Task: estimate the Stillinger-Weber (force field) result for Cd4SSeTe2 (Pm) (+3% biaxial strain in the (001) plane, other dimensions held) (remark: without LO-TO splitting).
Answer: highest-frequency Γ mode without LO–TO splitting 325 1/cm

Q: What does HSEsol give for CaCdSnH2 (P3m1) (on the lattice of SrCdSnH2)?
A: The calculated bandgap is 0.00 eV.

Task: estimate the DFT (r2SCAN) result for ScNbC2 (Pmma) (on the lattice of ScNbB2).
Answer: average nearest-neighbour interatomic distance 2.142 angstrom and average of the 2 shortest interatomic distances from the C site 2.197 angstrom

Task: estimate the SevenNet-0 (machine-learned potential) result for platinum dibismuthide (P31m).
Answer: average volume per atom 27.3 Å3/atom
In the lab, PtBi2 (Pa-3) shows a volume of 25.09 Å³/atom (diffraction).